Simulation summary

According to HSE06, SrCa2TeSe2 (Cm) has an energy of mixing from SrCa2Te3 and SrCa2Se3 in the P-3m1 structure of 24.09 meV/atom.
At the r²SCAN+D3(BJ)-ATM level, cubic boron monophosphide (-1% uniaxial strain along [110]) shows a computed smallest direct gap of 3.454 eV. Measurements on BP (F-43m) find a smallest direct gap of 4.25 eV (film, photo- and electroreflectance).
According to PBEsol, Zn2Pb2SnS5 (R3m) (remark: without LO-TO splitting) has a highest zone-center phonon frequency of 261 cm⁻¹.
According to OFR2, ScNb2Si2 (P4/mbm) has a volume of 16.2 Å³ per atom.